Computed values

According to PET-MAD-S 1.6 (machine-learned potential), TaCu5 (space group P6322) has an E_form of 0.2 eV/atom.

At the SevenNet-l3i5 (machine-learned potential) level, TaWS2Se2 (space group P3m1) (remark: doubtful: it includes the strain energy of another functional's geometry) shows an E_form of -0.8 eV/atom.

At the DFT-LDA level, Ta2WMoP4 (space group P3m1) (remark: doubtful: it includes the strain energy of another functional's geometry) shows an E_form of -0.8 eV/atom.

At the r2SCAN meta-GGA level, Ba2ZrTiO6 (space group P4/mmm) (started as Pmm2) (remark: doubtful: it includes the strain energy of another functional's geometry) shows an E_form of -3.5 eV/atom.

According to revTPSS, Ni5Zn4Si (space group P4/mmm) (remark: doubtful: it includes the strain energy of another functional's geometry) has an E_form of -0.3 eV/atom.

According to MACE-MPA-0 (machine-learned potential), Fe3Ni2Co3Ga2 (space group P4mm) has an E_form of -0.2 eV/atom.

Experiment gives BN (P63mc) a formation enthalpy of -263.2 kJ/mol (powder, 298.15 K, fluorine bomb calorimetry). According to DFT-LDA, w-boron nitride (space group P6_3mc) (remark: doubtful: it includes the strain energy of another functional's geometry) has an E_form of -1.6 eV/atom.

At the MACE-MPA-0 (machine-learned potential) level, LaScO3 (lanthanum scandate) (space group P2_1/m) shows an E_form of -3.6 eV/atom.

According to DFT (PBE), TaVMoC2 (space group R3m) has an E_form of -0.4 eV/atom.

At the BLYP+D3(BJ) level, Cu2InGaO4 (space group P-6m2) shows an E_form of -1.3 eV/atom.

At the r2SCAN+rVV10 level, ZrTa3Si4 (space group Pmm2) (remark: doubtful: it includes the strain energy of another functional's geometry) shows an E_form of -0.3 eV/atom.

According to PBE+U, MgAg5VO6 (space group P-31c) has an E_form of -1.3 eV/atom.

At the DFT (PBE) level, TiWN2 (space group R-3m) shows an E_form of -0.8 eV/atom.

According to PW91, NbMoN2 (space group P-6m2) (remark: doubtful: it includes the strain energy of another functional's geometry) has an E_form of -1.0 eV/atom.

According to DFT-LDA, HfMo2N3 (space group P-6m2) (remark: doubtful: it includes the strain energy of another functional's geometry) has an E_form of -1.3 eV/atom.

At the r2SCAN meta-GGA level, La6AlPb (space group P4/mmm) shows an E_form of -0.4 eV/atom.

According to DFT (PBE), TiV2NbO8 (space group Pmmm) has an E_form of -2.6 eV/atom.

At the revTPSS level, LuIn2Ga (space group P4/mmm) (remark: doubtful: it includes the strain energy of another functional's geometry) shows an E_form of -0.4 eV/atom.

According to DFT (PBEsol), Pt6Ge2Si (space group P-6) has an E_form of -0.5 eV/atom.

In experiments on MgAl2O4 (spinel, Fd-3m), the formation enthalpy is -552.8 kcal/mol, or -3.425 eV/atom (298 K). At the DFT-LDA level, CaTi2O4-type magnesium aluminate (remark: doubtful: it includes the strain energy of another functional's geometry) shows an E_form of -3.4 eV/atom.

At the DFT (PBE) level, HfMo5N6 (space group C2/m) shows an E_form of -0.6 eV/atom.

At the DFT (PBE) level, Rb3Ta2NbO9 (space group P-3m1) shows an E_form of -2.5 eV/atom.

According to DFT-LDA, In4Ga3ScN8 (space group Pm) (remark: doubtful: it includes the strain energy of another functional's geometry) has an E_form of -0.5 eV/atom.

When GeO2 (phase not stated) is measured, the formation enthalpy is -538 kJ/mol, or -1.86 eV/atom (298 K). According to r2SCAN meta-GGA, beta-quartz germanium dioxide (remark: doubtful: it includes the strain energy of another functional's geometry) has an E_form of -1.7 eV/atom.

At the SevenNet-0+D3(BJ) (machine-learned potential) level, SbScSe2Te (space group R3m) (remark: doubtful: it relaxed to a cell whose proportions differ from the given one's by over 8%) shows an E_form of -0.9 eV/atom.

At the PBE+D3(BJ) level, NaLiHgTe2 (space group P-4m2) (remark: doubtful: it includes the strain energy of another functional's geometry) shows an E_form of -0.5 eV/atom.

At the PET-OMAD-S (machine-learned potential) level, ZrTaAl2 (space group P4/mmm) shows an E_form of -0.3 eV/atom.

At the r2SCAN meta-GGA level, PtGe2 (platinum digermanide) (space group P6/mmm) (remark: doubtful: it includes the strain energy of another functional's geometry) shows an E_form of 0.4 eV/atom.

According to DFT (PBE), Y3Sc2InN6 (space group P2/m) (remark: doubtful: it includes the strain energy of another functional's geometry) has an E_form of -1.4 eV/atom.

According to PET-OMat-S (machine-learned potential), TiTa4NbC6 (space group P3m1) has an E_form of -0.7 eV/atom.

According to DFT-LDA, PdIrSi (space group P-62m) has an E_form of -0.6 eV/atom.

According to DFT (PBE), ReSeTe (space group P-3m1) (remark: doubtful: it includes the strain energy of another functional's geometry) has an E_form of 0.2 eV/atom.